crystal  space group  experiment  theory  bulk modulus [GPa]
NaAgMgSiO$_4$  Pc  -  r2SCAN meta-GGA  95
Nb$_2$Si  I4/mcm  -  r2SCAN meta-GGA  200
Sc$_2$HfS$_4$  Cmmm  -  GGA-PBEsol  82
Mn9Al  R-3m  -  r2SCAN meta-GGA  82
Li$_2$Hf$_3$N$_4$  P6$_3$mc  -  r2SCAN meta-GGA  182
hydridosilsesquioxane  R3m  -  r2SCAN+D4  41
Ba$_{35}$PdO$_{36}$  Amm2  -  r2SCAN meta-GGA  72
BaCu$_2$O$_2$  I4$_1$/amd  -  r2SCAN meta-GGA  76
TiVMoN$_3$  P$\bar{6}$2c  -  r2SCAN meta-GGA  344
FeRu$_2$Bi  Fm$\bar{3}$m  -  r2SCAN meta-GGA  187
RaBaWO$_5$  Pnma  -  r2SCAN meta-GGA  86
Y$_2$HgMn$_4$Te$_4$O$_{24}$  P1  -  r2SCAN+U  122
majindeite (Mg$_2$Mo$_3$O$_8$)  -  -  r2SCAN+U  179
ZnAlPS  Pmn21  -  r2SCAN meta-GGA  82
AlB2-type magnesium diboride  -  bulk modulus 143.9 GPa (ceramic, resonant ultrasound spectroscopy)  r2SCAN meta-GGA  153
Pt$_3$Al  Pm$\bar{3}$m  -  r2SCAN meta-GGA  248
Zr18SnAs9Te17  P3m1  -  r2SCAN meta-GGA  29
NbPt$_7$B  P4/mcc  -  DFT-LDA  269
Ca$_2$AuO$_2$Cl  R$\bar{3}$m  -  r2SCAN meta-GGA  66
Tl$_2$BaO$_2$  R$\bar{3}$m  -  r2SCAN+rVV10  38
KCuS  Cmcm  -  r2SCAN+rVV10  23
Sc$_2$PS  R$\bar{3}$m  -  r2SCAN+rVV10  104
zirconium  Fm$\bar{3}$m  Zr (hcp, P63/mmc): bulk modulus 94.9 GPa  r2SCAN meta-GGA  90
As$_8$Bi$_{14}$S$_{12}$SnTc  P3m1, no. 156  -  r2SCAN+rVV10  41
CdGaAlSe4  I-4  -  r2SCAN+rVV10  41
IrPd$_{12}$Pt$_{12}$Cu$_7$  Pm$\bar{3}$m  -  r2SCAN meta-GGA  214
Mg2ZnBeTe4  Pc  -  r2SCAN+rVV10  46
kotoite-type cadmium orthoborate  -  -  r2SCAN meta-GGA  127
Bi$_{14}$Mg$_3$Ni$_5$As$_2$O$_{48}$  P2  -  r2SCAN+U  153
PbGe$_4$O$_{10}$  Pnnm  -  r2SCAN+rVV10  224
Tl2HfO3  F-43m  -  r2SCAN meta-GGA  24
CsRb(SH)(SeH)  Pm  -  r2SCAN+rVV10  12